- intermetallic Ag2CuSn [Pmn2_1], Ga on the Sn site (Ga(Sn)), sublattice concentration 1/8: DFT (PBEsol) a 4.589 Å, lattice constant b 4.971 Å, lattice parameter c 5.808 Å, mean dopant-site bond length (CN = 12) 2.804 Å, per-atom volume change ΔV/V0 -1.311 %
- wurtzite ZnS [P63mc]: DFT (PBEsol) a 3.783 Å, lattice parameter c 6.211 Å, ρ_calc 4.203 g/cm³, mean nearest-neighbor separation 2.320 Å, average distance between Zn and its 4 nearest neighbours 2.321 Å [lab value: a = 3.85, c = 6.29 Å (wurtzite), density 4.09 g/cm³ (wurtzite 2H, X-ray density)]
- InGaAlAs3 (indium gallium aluminum arsenide) [P3m1]: DFT (PBEsol) a 4.114 Å, lattice parameter c 10.08 Å, ρ_calc 4.904 g/cm³, mean nearest-neighbor separation 2.483 Å, shortest nearest-neighbor distance 2.454 Å
- Ba2HfZrO6 (barium hafnium zirconium oxide) [Fm-3m], Sr on the Ba site (Sr(Ba)), sublattice concentration 1/8: DFT (PBE) a 8.422 Å, mean dopant-site bond length (CN = 12) 2.950 Å, per-atom volume change ΔV/V0 -0.541 %
- HfZrO4 (hafnium zirconium oxide) [P2_1/m], N on the O site (N(O)) (site 4 of 4), 12.5% N-doped: DFT (PBEsol) a 6.401 Å, lattice constant b 3.434 Å, lattice parameter c 6.322 Å, mean dopant-site bond length (CN = 2) 2.144 Å, per-atom volume change ΔV/V0 2.199 %
- BaPtP [P213], S substituting for P, 1 in 8: DFT (PBE) a 6.605 Å, mean dopant-site bond length (CN = 3) 2.534 Å, per-atom volume change ΔV/V0 0.412 %
- BaSrBi6 [P4/mmm], Lu substituting for Ba, 1 in 4: DFT (PBEsol) a 4.975 Å, lattice parameter c 10.14 Å, mean dopant-site bond length (CN = 12) 3.430 Å, per-atom volume change ΔV/V0 -1.349 %
- ScZnAlO4 (scandium zinc aluminum oxide) [R3m]: DFT (PBEsol) a 3.246 Å, lattice parameter c 26.00 Å, ρ_calc 4.227 g/cm³, mean nearest-neighbor separation 1.970 Å, shortest nearest-neighbor distance 1.875 Å
- W3MoGe4Si4 [I4mm]: DFT (PBEsol) a 4.600 Å, lattice parameter c 16.00 Å
- fct PtCo: DFT (PBEsol) a 2.656 Å, lattice parameter c 3.662 Å, ρ_calc 16.33 g/cm³, mean nearest-neighbor separation 2.623 Å, shortest nearest-neighbor distance 2.623 Å [lab value: a = 2.691, c = 3.684 Å (diffraction); PtCo (phase not stated): density 15.7 g/cm³ (X-ray density)]
- intermetallic NbNiAl2 [I-4m2], Ga on the Al site (Ga(Al)) (site 2 of 2), sublattice concentration 1/18: DFT (PBEsol) a 3.780 Å, lattice parameter c 8.061 Å, mean dopant-site bond length (CN = 12) 2.734 Å, per-atom volume change ΔV/V0 -0.073 %
- WRuP2 [Pmn21]: DFT (PBEsol) a 3.037 Å, lattice constant b 5.799 Å, lattice parameter c 6.219 Å
- ScAlN2 (scandium aluminum nitride) [P4/mmm]: DFT (PBEsol) a 3.037 Å, lattice parameter c 4.315 Å
- Ga5AlAs6 (gallium aluminum arsenide) [P3m1], Si on the Ga site (Si(Ga)) (site 3 of 5), sublattice concentration 1/20: DFT (PBEsol) a 4.033 Å, lattice parameter c 19.69 Å, mean dopant-site bond length (CN = 4) 2.415 Å, per-atom volume change ΔV/V0 0.421 %
- SnSi7 (tin silicide) [R3m]: DFT (PBEsol) a 3.932 Å, lattice parameter c 38.75 Å
- TiTaC2 (titanium tantalum carbide) [Pmmn], vanadium on the Ti site, sublattice concentration 1/8: r2SCAN meta-GGA a 3.108 Å, lattice constant b 4.393 Å, lattice parameter c 6.205 Å, mean dopant-site bond length (CN = 6) 2.183 Å, per-atom volume change ΔV/V0 -0.586 %
- intermetallic TiW6 [Fmmm]: r2SCAN meta-GGA a 3.168 Å, lattice constant b 4.505 Å, lattice parameter c 31.37 Å, ρ_calc 17.07 g/cm³, mean nearest-neighbor separation 2.736 Å, average distance between Ti and its 8 nearest neighbours 2.758 Å
- Ta3TiC4 (tantalum titanium carbide) [Pm-3m], Nb on the Ti site (Nb(Ti)), sublattice concentration 1/4: DFT (PBE) a 4.456 Å, mean dopant-site bond length (CN = 6) 2.259 Å, per-atom volume change ΔV/V0 0.524 %
- Sn4S5Te3 [Cm], Al substituting for Sn (site 4 of 4), 12.5% Al: PBE+D3(BJ) a 25.42 Å, lattice constant b 3.711 Å, lattice parameter c 6.578 Å, mean dopant-site bond length (CN = 6) 2.543 Å, per-atom volume change ΔV/V0 -2.004 %
- Zn6SSe5 [P3m1], N on the S site (N(S)), sublattice concentration 1/4: DFT (PBEsol) a 3.911 Å, lattice parameter c 19.38 Å, mean dopant-site bond length (CN = 4) 1.975 Å, per-atom volume change ΔV/V0 -2.023 %
- WSiC2 [P3m1], Bi on the Si site (Bi(Si)) (site 1 of 2), sublattice concentration 1/8: DFT (PBEsol) a 3.146 Å, lattice parameter c 11.09 Å, mean dopant-site bond length (CN = 4) 2.186 Å, per-atom volume change ΔV/V0 3.529 %
- TaW2MoSe8 (tantalum tungsten molybdenum selenide) [P3m1]: PBE+D3(BJ) a 3.317 Å, lattice parameter c 25.42 Å
- cubic perovskite SnBaO3: r2SCAN meta-GGA a 4.135 Å, ρ_calc 7.139 g/cm³, mean nearest-neighbor separation 2.239 Å, average distance between Ba and its 12 nearest neighbours 2.924 Å [lab value: a = 4.116 Å (cubic perovskite), density 7.24 g/cm³]
- Na2TaO3 [C2/m]: r2SCAN meta-GGA a 5.502 Å, lattice constant b 9.122 Å, lattice parameter c 5.801 Å